C2H8Co3O10S2 (P21/c): calculated and measured properties

Volume: calculated: r²SCAN+rVV10 9.15 Å³/atom | experiment: 9.55 Å³/atom (298 K, diffraction)